Ba₂SrZnS₄ (Cmmm, no. 65) / mTASK / mean electron effective mass 0.41 electron masses
Cl (Cmce, no. 64), at 8 GPa / HSE06+D3 (remark: without LO-TO splitting) / highest zone-center phonon frequency 548 cm⁻¹ [experimental value: Cl (Cmce) at ambient pressure: highest zone-centre phonon = 539 cm⁻¹ (Raman spectroscopy)]
RuPdZn₂ (P4/mmm, no. 123) / rSCAN / density of states within about 0.2 eV of the Fermi level 0.856 states/eV per atom / mean Fermi velocity 3.507 10⁵ m/s
Cu4SiP (R-3m) / optB88-vdW / formation energy 0.02 eV per atom
Ca₄Au (Pm3̄m, no. 221) / r2SCAN meta-GGA (remark: without LO-TO splitting) / highest zone-center phonon frequency 215 cm⁻¹
CaAl₂S₄ (P4̄2m, no. 111) / LDA (VWN) (remark: doubtful) / hole mass (harmonic mean over directions) 1.126 m_e
YLu₃Zr₂P₆ (Amm2, no. 38), -0.75% biaxial strain in the (010) plane / HSE06 hybrid DFT / volume 19.9 Å³ per atom
BaSr2CoSi2O8 (P-3m1) / PBEsol+DMFT / largest lasting moment of a d shell in the paramagnet 2.877 μB / largest instantaneous moment of a d shell 2.899 μB